DFT results

Crystal & Space group & Method & Volume [Å³/atom] & expt. \\
\hline
IrRhSc$_{4}$ & C2/c & r²SCAN & 20.5 & - \\
Mg3Ag4Zn2In2 & P-3m1 & r²SCAN & 18.7 & - \\
AuORb$_{3}$ & P6$_{3}$/mmc & r²SCAN+rVV10 & 31.5 & AuORb3 (Pm-3m): volume 33.29 Å³/atom (diffraction) \\
Sr2Au2SbAs & P-6m2 & r²SCAN+rVV10 & 26.1 & - \\
Zr4CoCuP2 & Pm & r²SCAN & 16.9 & - \\
LaO$_{8}$Sr$_{3}$V$_{2}$ & Amm2 & r²SCAN+U & 13.3 & - \\
H$_{2}$O$_{8}$S$_{2}$Zn & P2$_{1}$/c & r²SCAN & 11.2 & - \\
BiPt$_{5}$Zn & P4/mmm & r²SCAN & 17.4 & - \\
B$_{4}$IrMg & Pbam & r²SCAN & 9.5 & - \\
CaCr$_{2}$S$_{4}$ & Imma & r²SCAN & 19.5 & - \\
MnBO3 & P21/m & r²SCAN+U & 9.5 & - \\
Ag$_{5}$As & Cmmm & r²SCAN & 17.6 & - \\
In$_{2}$PtRh$_{3}$Y$_{2}$ & P3m1 & r²SCAN & 19.5 & - \\
FePtV$_{6}$ & Amm2 & r²SCAN & 13.3 & - \\
Sc2CoAuC & P4/mmm & r²SCAN & 15.3 & - \\
Ca$_{3}$In$_{3}$Ni$_{2}$ & C2/m & r²SCAN & 23.7 & - \\